alpha-Cr / LDA / isotropic shear modulus 136 GPa / polycrystalline elastic modulus E 356 GPa / isotropic Poisson's ratio 0.304 / single-crystal elastic constant C11 571 GPa / single-crystal elastic constant C12 168 GPa / single-crystal elastic constant C13 168 GPa; vs measured: shear modulus 115 GPa (bcc, polycrystal), Young's modulus 278.38 GPa (cubic, 298 K), Poisson's ratio 0.21 (polycrystal, 295 K), C11 339.8 GPa (bcc, 298 K), C12 66 GPa (single crystal)